DFT results

formula; space group; theory; remark; result; measured
ReY2C2; No. 62; DFT-r2SCAN; metallic, and in good metals electrons carry most of the heat; "K/G 1.64; longitudinal sound velocity 5.45 km/s; transverse sound velocity 3.16 km/s; average speed of sound 3.51 km/s; TD 409 K; minimum lattice thermal conductivity κ_min 1.0 W m-1 K-1"; -
Ca2NF; No. 141; DFT-r2SCAN; -; "n(N 2p) per atom summed over filled states 4.9; nitrogen 2p band centre (filled states only, valence band top at zero) -0.92 eV; n(F 2p) per atom summed over filled states 5.8; fluorine 2p band centre (filled states only, valence band top at zero) -6.79 eV"; -
AgLaSbO; No. 129; DFT-r2SCAN; -; ΔEf -1.8 eV/atom; -
C12H16FeN2O8; P-1; r2SCAN+rVV10; -; volume per atom 8 Å³/atom; volume = 9.07 Å³/atom (293 K, diffraction)
Ti4Hf2Ge3C3; No. 15; DFT-r2SCAN; -; "EFG Vzz (Hf) -0.95 ×10²¹ V/m²; EFG asymmetry parameter η at the Hf site 0.92; Hf quadrupolar coupling constant CQ (absolute value) 77.7 MHz; position of the highest-frequency peak in the hafnium NQR spectrum 15.1 MHz"; -
Cs3Nd2TbTe6; C2/m; DFT-HSE06; 4f levels left out; calculated band gap 1.9 eV; -
Ga6NiSr; No. 123; DFT-r2SCAN; -; "shear modulus μ 40.5 GPa; Young's modulus (Y) 103 GPa; ν 0.27; crystallographic density Dx 6.41 g cm⁻³; bulk modulus of elasticity 75.6 GPa; universal anisotropic index 0.12"; -
Bi6FeNb3O18; P1; r2SCAN+U; -; largest sphere-integrated spin magnetisation 3.88 μ_B; -
Mg3Te4O11; No. 2; DFT-r2SCAN; -; "avg. Bader vol. (Mg) 5.2 Å3; avg. Bader vol. (Te) 18.0 Å3; avg. Bader vol. (O) 15.2 Å3"; -
Bi3TlO4Cl2; No. 38; r2SCAN+rVV10; -; "calculated minimum direct band gap 2.28 eV; calculated band gap including spin-orbit coupling 1.62 eV"; -
Al3GaNiY; No. 63; DFT-r2SCAN; -; "intraband plasma frequency 4.32 eV; √⟨v_F²⟩ 6.01 ×10⁵ m/s; electrical resistivity times electron MFP 17.2 ×10⁻¹⁶ Ω m²; minimum unscreened plasma frequency 2.92 eV; max. plasma freq. 5.17 eV; resistivity–mean free path product along the best axis 12.5 ×10⁻¹⁶ Ω m²"; -
DyWC2; Pnma; DFT-r2SCAN; -; "Dy 5d contribution to N(EF) in states per eV per Dy atom 0.27; W 5d contribution to N(EF) in states per eV per W atom 0.48; C 2p contribution to N(EF) in states per eV per C atom 0.15"; -
PrAsSe; No. 129; DFT-r2SCAN; -; "absorption cross section per unit volume of a small sphere in water from 400 to 700 nm 23 μm²/μm³; absorption cross section per unit volume of a small sphere in water from 700 to 1350 nm 4.6 μm²/μm³"; -
HoSmO2Se; No. 11; DFT-HSE06; 4f levels left out; calculated band gap 3.6 eV; -
VCo2Se4; No. 12; DFT-r2SCAN; -; "n(Co 3d) per atom summed over filled states 7.8; occupied Co 3d band centre relative to EF -1.93 eV; n(V 3d) per atom summed over filled states 3.8; occupied V 3d band centre relative to EF -2.15 eV; n(Se 4p) per atom summed over filled states 4.5; occupied Se 4p band centre relative to EF -4.06 eV"; -
AlIr5V4; No. 123; DFT-r2SCAN; -; abs(m_spin) on V (SOC) 0.72 μ_B; -